Simulation summary

monoclinic ordered SrSn0.5Ge0.5O3 [C2/m, monoclinic] | MACE-MPA-0 (machine-learned potential) | V/N: 12.5 Å^3/atom
δ2-MoN, under an applied pressure of 1.5 GPa | HSE | V/N: 9.7 Å^3/atom [measured: MoN (P63mc) at ambient pressure: volume = 10.01 Å³/atom (diffraction)]
Ni7Hg [Fm-3m] | TM | V/N: 11.6 Å^3/atom
orthorhombic Si4CSn3 [Pmm2, orthorhombic] | GGA-PBEsol | V/N: 21.5 Å^3/atom